DFT results

compound, space group, system, functional, result, experiment
GeSi₄C, "P3m1, #156", -, MACE-MPA-0 (machine-learned potential), Hill-averaged shear modulus G_H 33.93 GPa; isotropic Young's modulus in the Voigt–Reuss–Hill (VRH) scheme 89.82 GPa; c11 114.6 GPa; c12 54.42 GPa; c13 64.70 GPa; c33 193.2 GPa, -
WCo₇, "Pmm2, #25", -, DFT (PBE), formation enthalpy 0.1 eV atom⁻¹, -
Al₃B₃N₄As₂, "P3m1, #156", -, PBE+D3(BJ), mean atomic volume 13 Å^3/atom, -
K₂TaNbO₆, "R3m, #160", "biaxial ε_∥ = +4.5%, (0001) plane", RPBE, electron effective mass 1.67 m_0, -
GeSiO₄, "P2₁, #4", "(001) biaxial strain, ε_∥ = -1.5%, ε_⊥ = 0", DFT (PBEsol), ΔE vs. the undeformed cell 0.993 meV atom⁻¹; avg. in-plane stress (+ = tension) -0.744 GPa, -
Zn3S2Te, I-4m2, -1.5% biaxial strain in the (001) plane, SevenNet-0 (machine-learned potential), mean atomic volume 23 Å^3/atom, -
HfTiSn₂O₈, "I-42m, #121", -, DFT (PBEsol), formation enthalpy -2.5 eV atom⁻¹, -
strontium titanate, "Amm2, #38", -, HSE06 hybrid DFT, computed bandgap energy 3.3 eV, "SrTiO3 (perovskite): band gap = 3.2 eV (indirect, approximate)"
BAl₃N₄, "Pm, #6", -, DFT (PBEsol), mean atomic volume 9 Å^3/atom, -
Sc₃InN₄, "C2/m, #12", C2/m atomic arrangement with 42% mixed pairs, DFT (PBE), relative energy taking the C2/m atomic ordering with 46% unlike-species pairs as zero 4.573 meV atom⁻¹, -
TaNbCo₄, "R-3m, #166", "biaxial ε_∥ = +1.5%, (0001) plane", DFT (PBEsol), density of states within about 0.4 eV of the Fermi energy 1.497 states/eV per atom; spin polarization near E_F -7.04 %; largest local magnetic moment (spin contribution) 0.320 Bohr magnetons; avg. in-plane stress (+ = tension) 7.143 GPa, -
SrPbHfZrO₆, "R3m, #160", -, MACE-MPA-0 (machine-learned potential), mean atomic volume 15 Å^3/atom, -
B20 cobalt monogermanide, -, at 2 GPa, DFT (PBEsol), frequency of the lowest Γ-point optical mode (negative values denote imaginary frequencies) 145.5 cm^-1, -
h-boron nitride, "P6₃/mmc, #194", -, B3PW91, computed bandgap energy 5.2 eV, "band gap = 5.95 eV (hexagonal, single crystal, direct, estimated from experiment)"
CoPt, Pm-3m, -, DFT-LDA, density of states within about 0.2 eV of the Fermi energy 1.897 states/eV per atom; mean carrier speed at the Fermi energy 2.306 10⁵ m/s; spin polarization near E_F -65.05 %; largest local magnetic moment (spin contribution) 1.684 Bohr magnetons, "CoPt (CuAuI type, P4/mmm): ordered moment = 1.6 μB (for Co, ordered)"
L12 PdCu3, Pm-3m, -, r2SCAN meta-GGA, mean atomic volume 13 Å^3/atom, volume = 12.56 Å³/atom (diffraction)